Relaxed structures from a DFT study of B on S's site in MoS2 (P63/mmc)

They can include metastable forms and reference structures, such as a clean host or a free molecule. Learned potentials proposed many of the starting structures, and made any amorphous part.

A periodic cell (BMo18S35, charge +1, net moment 2 μB), relaxed in HSE06 with forces of up to 0.29 eV/Å left:
54
Lattice="9.5196 0 0 4.7598 8.2442 0 0 0 12.4361" pbc="T T T"
S 1.591 0.913 1.566
S 4.763 0.913 1.569
S 7.936 0.914 1.566
S 3.176 3.662 1.568
S 6.35 3.662 1.57
S 9.522 3.661 1.566
S 4.763 6.41 1.569
S 7.937 6.411 1.569
S 11.109 6.411 1.567
Mo 3.171 1.826 3.096
Mo 6.345 1.825 3.097
Mo 9.518 1.826 3.093
Mo 4.758 4.573 3.098
Mo 7.932 4.574 3.097
Mo 11.104 4.574 3.095
Mo 6.344 7.322 3.097
Mo 9.518 7.321 3.098
Mo 12.691 7.323 3.097
S 1.587 0.916 4.629
S 4.762 0.915 4.629
S 7.937 0.915 4.63
S 3.173 3.663 4.63
S 6.35 3.662 4.631
S 9.523 3.663 4.629
S 4.762 6.411 4.63
S 7.935 6.409 4.63
S 11.109 6.409 4.629
S 3.163 1.837 7.766
S 6.36 1.817 7.77
S 4.763 4.577 7.782
S 7.951 4.554 7.767
S 11.11 4.561 7.758
S 9.517 7.321 7.772
S 12.691 7.343 7.768
S 6.338 7.35 7.77
B 9.47 1.786 8.455
Mo 1.679 0.91 9.336
Mo 4.758 0.923 9.307
Mo 3.169 3.663 9.311
Mo 6.361 3.653 9.3
Mo 9.554 3.739 9.326
Mo 4.758 6.426 9.299
Mo 7.919 6.403 9.297
Mo 11.117 6.403 9.303
Mo 7.854 0.878 9.359
S 9.527 1.836 10.774
S 4.769 4.582 10.819
S 7.922 4.596 10.845
S 6.352 7.303 10.843
S 9.512 7.317 10.818
S 3.208 1.847 10.869
S 6.302 1.844 10.868
S 11.131 4.598 10.866
S 12.684 7.283 10.863

A periodic cell (BMo18S35, charge +1, net moment 2 μB), relaxed in DD-RSH-CAM with forces of up to 0.26 eV/Å left:
54
Lattice="9.5196 0 0 4.7598 8.2442 0 0 0 12.4361" pbc="T T T"
S 1.591 0.913 1.567
S 4.763 0.913 1.569
S 7.936 0.914 1.567
S 3.177 3.662 1.569
S 6.35 3.663 1.57
S 9.522 3.661 1.566
S 4.763 6.41 1.57
S 7.937 6.411 1.569
S 11.109 6.412 1.568
Mo 3.171 1.826 3.096
Mo 6.345 1.825 3.097
Mo 9.518 1.825 3.093
Mo 4.758 4.573 3.098
Mo 7.932 4.574 3.097
Mo 11.104 4.574 3.095
Mo 6.344 7.322 3.097
Mo 9.518 7.321 3.098
Mo 12.69 7.322 3.097
S 1.587 0.916 4.628
S 4.763 0.915 4.629
S 7.937 0.915 4.629
S 3.173 3.663 4.629
S 6.35 3.662 4.63
S 9.523 3.663 4.628
S 4.762 6.411 4.63
S 7.935 6.409 4.63
S 11.109 6.409 4.629
S 3.163 1.837 7.766
S 6.36 1.817 7.771
S 4.763 4.577 7.782
S 7.951 4.553 7.768
S 11.109 4.561 7.759
S 9.517 7.321 7.773
S 12.691 7.343 7.768
S 6.337 7.35 7.77
B 9.47 1.785 8.455
Mo 1.679 0.91 9.336
Mo 4.758 0.923 9.307
Mo 3.17 3.663 9.311
Mo 6.361 3.653 9.3
Mo 9.554 3.739 9.326
Mo 4.758 6.426 9.299
Mo 7.919 6.403 9.297
Mo 11.118 6.403 9.303
Mo 7.854 0.878 9.359
S 9.527 1.835 10.773
S 4.769 4.582 10.819
S 7.922 4.596 10.845
S 6.352 7.303 10.843
S 9.512 7.317 10.818
S 3.208 1.847 10.869
S 6.302 1.844 10.867
S 11.131 4.598 10.866
S 12.684 7.283 10.862
